{"formula": "monoclinic CdSbO2F", "sg": "P2_1/m", "case": "+2% [010] uniaxial strain", "xc": "r2SCAN+D3(BJ)", "volume [Å³ per atom]": 15.3}
{"formula": "CaLa2Ag6", "sg": "P6/mmm", "case": "-0.8% uniaxial strain along [11-20]", "xc": "GGA-PBEsol", "volume [Å³ per atom]": 23.1}
{"formula": "TiNiAgAl", "sg": "F-43m", "xc": "r2SCAN+rVV10", "volume [Å³ per atom]": 14.2}
{"formula": "monoclinic ordered ZrPtSi0.25Ge0.75", "sg": "Pm", "xc": "PET-OMAD-S (machine-learned potential)", "volume [Å³ per atom]": 16.6}
{"formula": "cubic PdRhV6", "sg": "Pm-3", "xc": "optB88-vdW", "volume [Å³ per atom]": 13.6}
{"formula": "orthorhombic ordered ScTa0.5Nb0.5O4", "sg": "Pnc2", "case": "pressure: 12 GPa", "xc": "r²SCAN", "volume [Å³ per atom]": 11.1}
{"formula": "orthorhombic ordered Cd0.75Hg0.25Se0.25S0.75", "sg": "Ima2", "xc": "r²SCAN", "volume [Å³ per atom]": 26.5}
{"formula": "tetragonal MoNb7", "sg": "P4/mmm", "case": "(110) biaxial strain, ε = +0.75%", "xc": "r²SCAN", "volume [Å³ per atom]": 17.7}
{"formula": "Li3N", "sg": "P6/mmm", "case": "-2% biaxial strain in the (0001) plane", "measured": "unstrained Li3N (P6/mmm): volume 11.36 Å³/atom (diffraction)", "xc": "r2SCAN+D4", "volume [Å³ per atom]": 10.4}
{"formula": "tetragonal Ni2AuCuCo", "sg": "P4mm", "case": "(001) biaxial strain, ε = -1.6%", "xc": "HSE", "remark": "doubtful: the cell isn't fully relaxed", "volume [Å³ per atom]": 13.1}
{"formula": "orthorhombic Ni2Si", "sg": "Pnma", "measured": "volume 10.92 Å³/atom (diffraction)", "xc": "r²SCAN", "volume [Å³ per atom]": 10.7}
{"formula": "monoclinic RuPN", "sg": "P2_1/c", "xc": "PET-OMat-S (machine-learned potential)", "volume [Å³ per atom]": 11.8}
{"formula": "orthorhombic GaSc2YN4", "sg": "Pmmm", "xc": "GGA-PBEsol", "volume [Å³ per atom]": 11.6}
{"formula": "Sr2CaGa2P4", "sg": "P1", "case": "+1.5% uniaxial strain along [100]", "xc": "PET-MAD-S 1.6 (machine-learned potential)", "volume [Å³ per atom]": 24.2}
{"formula": "orthorhombic ordered Cs2AuAs0.5P0.5", "sg": "Amm2", "case": "-1.6% [100] uniaxial strain", "xc": "HSE", "volume [Å³ per atom]": 36.4}
{"formula": "tetragonal InZn2Sb2", "sg": "I4/mmm", "case": "(110) biaxial strain, ε = +1.2%", "xc": "r2SCAN+SOC", "volume [Å³ per atom]": 25.5}
{"formula": "triclinic C4H4O2", "sg": "P-1", "case": "pressure: 4 GPa", "measured": "C4H4O2 (P-1) at ambient pressure: volume 10.39 Å³/atom (118 K, diffraction)", "xc": "r2SCAN+D3(BJ)", "volume [Å³ per atom]": 8.1}
{"formula": "trigonal AlAgS2", "sg": "P3m1", "case": "+1% [11-20] uniaxial strain", "measured": "unstrained AlAgS2 (P3m1): volume 18.14 Å³/atom (diffraction)", "xc": "AM05", "volume [Å³ per atom]": 18.0}
{"formula": "orthorhombic TaY2N3O", "sg": "Immm", "case": "pressure: 15 GPa", "xc": "CHGNet 0.3.0 (machine-learned potential)", "volume [Å³ per atom]": 12.7}
{"formula": "rhombohedral Sc2SiSe", "sg": "R-3m", "xc": "SCAN+rVV10", "volume [Å³ per atom]": 20.5}
{"formula": "orthorhombic HfCu2Cs2Te4", "sg": "C222", "xc": "HSE", "volume [Å³ per atom]": 34.7}
{"formula": "cubic Ni5Nb", "sg": "F-43m", "case": "pressure: 1.5 GPa", "xc": "MACE-MPA-0 (machine-learned potential)", "volume [Å³ per atom]": 12.0}
{"formula": "Cd6S2SeTe3", "sg": "P3m1", "xc": "HSE", "volume [Å³ per atom]": 30.8}
{"formula": "monoclinic TaNO2F6", "sg": "C2/m", "xc": "rev-vdW-DF2", "volume [Å³ per atom]": 13.9}